Simulation summary

monoclinic Li4Cu2Mn2O7 (space group No. 12) | DFT (r2SCAN) | magnetic moment per atom 0.50 μ_B/atom
Y2CdSe4 (space group P3m1), P3m1 order with 25% unlike pairs | DFT (r2SCAN) (remark: doubtful: it includes the strain energy of another functional's geometry) | heat of formation -1.41 eV per atom
trigonal RhCo2 (space group No. 164) | PET-OMat-S (machine-learned potential) (remark: without LO-TO splitting) | maximum zone-center phonon frequency (no LO-TO splitting) 269 cm⁻¹
cubic InB3P4 (space group No. 215) | DFT-PBEsol | heat of formation 0.03 eV per atom
chalcopyrite MgSiP2 (space group I-42d), -1.5% biaxial strain in the (001) plane | PET-OMAD-S (machine-learned potential) | V/N 20.6 Å³ per atom; vs measured: unstrained MgSiP2 (I-42d): volume = 20.65 Å³/atom (diffraction)
SnNBr, 2D form | hybrid DFT (HSE06) | electron affinity χ 4.77 eV
EuPt2Ge (space group Pnma) | PBE+U | largest local spin magnetic moment μ_spin 6.700 μ_B
cubic Cu2NiBi (space group No. 225) | DFT-PBEsol | wavenumber of the lowest-lying optical phonon at the Brillouin zone centre (negative if imaginary) 84.96 cm⁻¹
2H-GaSb | DFT (LDA) | VRH shear modulus G 34.08 GPa | polycrystalline Young's modulus (Hill) 84.93 GPa | elastic constant C11 106.4 GPa | elastic constant C12 35.84 GPa | elastic constant C13 23.44 GPa | elastic constant C33 123.4 GPa; vs measured: GaSb (phase not stated): shear modulus = 34.2 GPa (isotropic average); GaSb (zincblende, F-43m): Young's modulus = 88 GPa (isotropic polycrystal average)
hexagonal Ag3Sb (space group No. 187), ε_biax = -1% in the (0001) plane | vdW-DF2 | computed energy band gap 0.00 eV; vs measured: unstrained Ag3Sb (phase not stated): band gap = 0 eV (metallic, no gap)
KNa3MnO4 (space group P-1) | PBE+U | cell length a 5.860 Å | unit-cell edge length b 5.955 Å | cell parameter along the c axis 8.478 Å
SnBiF (space group P-6m2) | PET-MAD-S 1.6 (machine-learned potential) | wavenumber of the lowest-lying optical phonon at the Brillouin zone centre (negative if imaginary) -113.4 cm⁻¹
Ge3Si (space group R-3m) | PET-OMat-S (machine-learned potential) | V/N 22.9 Å³ per atom
tetragonal ordered AlSb0.25As0.5P0.25 (space group No. 111) | PET-OMat-S (machine-learned potential) | compression modulus 64 GPa
orthorhombic SiTe2 (space group No. 72) | r2SCAN+rVV10 | V/N 34.7 Å³ per atom
rhombohedral ZrSiC2 (space group No. 160), (0001) biaxial strain, ε∥ = +4.5%, ε⊥ = 0 | PBE0 | computed minimum direct band gap 2.630 eV
orthorhombic Ti3VSi4 (space group No. 47) | PET-OMAD-S (machine-learned potential) | heat of formation -0.55 eV per atom
cubic ordered Zr0.75Ti0.25O2 (space group No. 215) | DFT-PBE | computed minimum direct band gap 3.492 eV
tetragonal ordered Mn3Si0.5Sn0.5C (space group No. 123), at the lattice parameters of Mn6GaSnC2 | DFT-PBEsol | density of states within about 0.2 eV of the Fermi energy 0.712 states/eV per atom | DOS spin polarization near EF -37.36 % | largest local spin magnetic moment μ_spin 1.037 μ_B
cubic Zr3N4 (space group No. 220) | SevenNet-0+D3(BJ) (machine-learned potential) | wavenumber of the lowest-lying optical phonon at the Brillouin zone centre (negative if imaginary) 87.02 cm⁻¹
perovskite CdSnO3, ε_[010] = +2.25%, uniaxial | DFT-PBE | computed minimum direct band gap 0.585 eV; vs measured: unstrained CdSnO3 (Pnma): band gap = 3.0 eV (powder)
trigonal CdHgZnSe3 (space group No. 156) | MACE-MPA-0 (machine-learned potential) | VRH shear modulus G 14.65 GPa | polycrystalline Young's modulus (Hill) 39.51 GPa | elastic constant C11 66.62 GPa | elastic constant C12 32.26 GPa | elastic constant C13 28.66 GPa | elastic constant C33 78.52 GPa
monoclinic Zr2NbCN2 (space group No. 6) | MACE-MPA-0 (machine-learned potential) | heat of formation -0.93 eV per atom
trigonal NbRe3S6Se2 (space group No. 156) | r2SCAN+D3(BJ)-ATM (remark: doubtful) | magnetic moment per atom 0.17 μ_B/atom